DFT results

formula & space group & system & lab value & functional & remark & highest Γ-point phonon frequency [cm^-1] \\
\hline
zincblende Si$_{0.5}$Ge$_{0.5}$ & - & +1.2% equibiaxial strain in (110) & Si0.5Ge0.5 (diamond-type random alloy, Fd-3m): highest zone-centre phonon = 490 cm⁻¹ (film, 300 K, Raman scattering) & DFT-r2SCAN & without LO-TO splitting & 412 \\
TiNiGa & P-62m & -1% biaxial strain in the (10-10) plane & - & DFT-PBEsol & without LO-TO splitting & 281 \\
orthorhombic MnCo & Pmma & - & - & DFT-HSE06 & without LO-TO splitting & 324 \\
tetragonal Ir$_3$Li & P4/mmm & - & - & SevenNet-l3i5 (machine-learned potential) & without LO-TO splitting & 447 \\
rhombohedral K$_4$BeAs$_2$ & R-3m & - & - & DFT-PBEsol & without LO-TO splitting & 777 \\
tetragonal BaAg$_2$Ge$_2$ & I4/mmm & - & - & rev-vdW-DF2 & without LO-TO splitting & 178 \\
3R-NbSe2 & R3m & - & - & r2SCAN+D3(BJ) & without LO-TO splitting & 284 \\
tetragonal HfZr$_2$Ru$_3$ & P4/mmm & -3% [001] uniaxial strain & - & DFT-HSE06 & without LO-TO splitting & 297 \\
tetragonal Zn$_2$Al & I4/mmm & - & - & DFT-PBEsol & without LO-TO splitting & 329 \\
orthorhombic SrCa$_2$O$_3$ & Immm & - & - & DFT-r2SCAN & without LO-TO splitting & 539 \\
tetragonal Li$_2$BaSnO$_4$ & I-42m & - & - & MACE-MPA-0 (machine-learned potential) & without LO-TO splitting & 595 \\
tetragonal ordered CuS$_{0.5}$Te$_{0.5}$ & P-4m2 & - & - & DFT-r2SCAN & without LO-TO splitting & 327 \\